Computed values

Task: estimate the GGA-PBEsol result for Cu₂Hg₂S₃Te in No. 8.
Answer: formation energy -0.1 eV atom⁻¹

Q: What does r2SCAN meta-GGA give for Ti5Co4Al in P4/mmm (-1% biaxial strain in the (110) plane) (remark: doubtful)?
A: The density of states N(E) averaged over approximately EF ± 0.2 eV is 0.687 states/eV per atom and the degree of spin polarisation around EF is 37.76 %.

Q: What does CHGNet 0.3.0 (machine-learned potential) give for Ni₄O₈Sr in No. 166?
A: The compression modulus is 48 GPa.

Task: estimate the r2SCAN meta-GGA result for HfTa₃W₄ in No. 123.
Answer: formation energy 0.0 eV atom⁻¹

Task: estimate the SevenNet-0 (machine-learned potential) result for BaNi₃Si in No. 129.
Answer: volume per atom 18 Å^3/atom

Q: What does PBEsol+D3(BJ) give for C₂₂H₁₈O₂ in No. 2 (external pressure of 1 GPa)?
A: The calculated bandgap energy is 2.0 eV.

Task: estimate the r2SCAN meta-GGA result for GaIn₉Pb₂ in No. 123.
Answer: a 5.081 Å, c 12.47 Å, density 7.828 g/cm³, average nearest-neighbor distance 3.247 Å, min. Ga–1NN distance 3.180 Å and longest Ga bond length in the first coordination shell 3.593 Å

Q: What does HSE06 hybrid DFT give for GeMn₂Si in No. 4 ((001) in-plane biaxial strain of +0.8%)?
A: The calculated bandgap energy is 0.0 eV.

Q: What does rev-vdW-DF2 give for I₂PdTe in No. 11 (+0.75% shear, axes [100] and [010]) (remark: doubtful: this method may have relaxed the cell to another structure than the given one)?
A: The density of states N(E) averaged over approximately EF ± 0.2 eV is 0.110 states/eV per atom.

Q: What does MS-B86bl give for TaV8Mo in C2/m?
A: The density of states N(E) averaged over approximately EF ± 0.2 eV is 1.404 states/eV per atom.

Task: estimate the r2SCAN meta-GGA result for Hf₂NbS₃Te₃ in No. 156.
Answer: density of states N(E) averaged over approximately EF ± 0.2 eV 0.464 states/eV per atom

Task: estimate the r2SCAN+rVV10 result for SSeTe₂Ti₂ in No. 160.
Answer: compression modulus 37 GPa

Q: What does PET-MAD-S 1.6 (machine-learned potential) give for Ag₆F₈Sr in No. 148?
A: The volume per atom is 16 Å^3/atom.

Q: What does GGA-PBEsol give for CoNiPd₂Sb₈ in No. 2 ((001) in-plane biaxial strain of +0.75%)?
A: The volume per atom is 21 Å^3/atom.

Task: estimate the rMS-RPBEl result for CuGePS in No. 160 (remark: doubtful: it includes the strain energy of another functional's geometry).
Answer: formation energy -0.2 eV atom⁻¹

Task: estimate the DFT-LDA result for PtPdSi2 in Pmc21 (remark: doubtful: it includes the strain energy of another functional's geometry).
Answer: formation energy -0.7 eV atom⁻¹

Q: What does GGA-PBEsol give for PSb₂Y₃ in No. 164 (under biaxial strain of +1.5% in the (0001) plane, other dimensions fixed)?
A: The density of states N(E) averaged over approximately EF ± 0.2 eV is 0.177 states/eV per atom, the strain energy is 5.696 meV per atom and the average in-plane stress (σxx + σyy)/2 (tensile > 0) is 2.279 GPa.

Task: estimate the vdW-DF3-opt1 result for AlGaSSe₂ in No. 8 (ordered Cm structure with 57% unlike-atom pairs) (remark: doubtful: it includes the strain energy of another functional's geometry).
Answer: formation energy -0.8 eV atom⁻¹

Task: estimate the GGA-PBEsol result for Ga₂S₆Sr₃ in No. 139.
Answer: formation energy -1.4 eV atom⁻¹

Q: What does HSE06 hybrid DFT give for Al₃Au₅ in No. 65?
A: The volume per atom is 16 Å^3/atom.

Q: What does GGA-PBEsol give for IrO₆PtRa in No. 162?
A: The density of states N(E) averaged over approximately EF ± 0.4 eV is 0.611 states/eV per atom and the ΔE relative to the P312 configuration is -1.520 meV per atom.

Q: What does r2SCAN meta-GGA give for CrB-type scandium monosilicide ((100) in-plane biaxial strain of +1%)?
A: The a is 3.975 Å, the unit-cell edge length b is 10.00 Å, the c is 3.698 Å, the density is 3.300 g/cm³, the average nearest-neighbor distance is 2.613 Å and the min. Sc–1NN distance is 2.779 Å.
In the lab, ScSi (Cmcm) shows a = 3.988, b = 9.882, c = 3.659 Å (powder, experimental cell quoted from ICSD 42946, on the paper's own axes). In the lab, unstrained ScSi (CrB type, Cmcm) shows a density of 3.36 g/cm³.

Q: What does WC give for CoMoSi in No. 216?
A: The density of states N(E) averaged over approximately EF ± 0.2 eV is 1.500 states/eV per atom, the mean carrier speed at the Fermi energy is 1.826 10⁵ m/s, the degree of spin polarisation around EF is 18.52 % and the maximum local spin moment is 0.185 μB.

Q: What does MACE-MPA-0 (machine-learned potential) give for niobium(IV) oxide (NbO₂) in No. 141?
A: The energy difference ΔE with respect to the I41/a phase is 9.40 meV per atom.